ruthenium monoaluminide (R$\bar{3}$m)
functional: MACE-MPA-0 (machine-learned potential)
volume: 13.6 Å³/atom
lab value: RuAl (Pm-3m): volume 13.39 Å³/atom (diffraction)

TiVCN (R3m), (11$\bar{2}$0) face, 5.9 Å slab
functional: PBE
electron work function: 3.89 eV

NbTiB$_{2}$ (Amm2), Zr$_\text{Ti}$, 1 in every 7 substituted
functional: MACE-MPA-0 (machine-learned potential)
substitutional energy: 0.76 eV

Al6P5As (P-4m2), neutral P-on-As antisite, 48-atom cell, from the pure elements
functional: r2SCAN+rVV10
remark: doubtful: it includes the strain energy of another functional's geometry
formation energy: -0.28 eV

RuWSi (P31m), neutral V$_\text{W}$, 27-atom supercell, elemental reference states
functional: PBEsol
formation energy: 1.65 eV

PdPtSi$_{2}$ (P4mm), Ge$_\text{Si}$ (next to 4 Pd and 2 Pt), 1 in every 16 substituted
functional: MACE-MPA-0 (machine-learned potential)
substitutional energy: 0.35 eV

tetrataenite (FeNi), (101) face, 6.2 Å slab
functional: LDA
net spin moment: 1.75 Bohr magnetons per atom

ZnMgSe$_{2}$ (P3m1), (11$\bar{2}$0) face, 8.2 Å slab
functional: LDA
E$_{vac}$ − E$_{CBM}$: 3.99 eV

In$_{3}$Te$_{4}$ (Fd$\bar{3}$m), neutral Te$_\text{In}$ (6-fold site), periodic cell with 28 atoms
functional: r2SCAN+D3(BJ)-ATM
density of electronic states g(E) within roughly 0.4 eV on either side of the Fermi level: 0.410 states/eV per atom

rock-salt lithium chloride, Se$_\text{Cl}$, 1 in every 27 substituted
functional: PBEsol
calculated largest energy gap near the Fermi level: 4.850 eV
calculated gap between the highest occupied and lowest unoccupied levels: 0.000 eV
lab value: undoped LiCl (rock salt, Fm-3m): band gap 9.4 eV (mostly low-temperature values)

Co2Ni2Al3In (I4mm)
functional: RPBE
remark: doubtful: it includes the strain energy of another functional's geometry
enthalpy of mixing ΔH$_{mix}$ from the P4/mmm end members CoNiIn$_{2}$ and CoNiAl$_{2}$: 51.21 meV/atom

HfZrWMo3 (R3m), Fe substituting for Mo, 1 in 12
functional: r²SCAN
density of electronic states g(E) within roughly 0.4 eV on either side of the Fermi level: 0.571 states/eV per atom
near-E$_{F}$ spin polarization: 10.37 %
total magnetization of the cell: 1.233 μ_B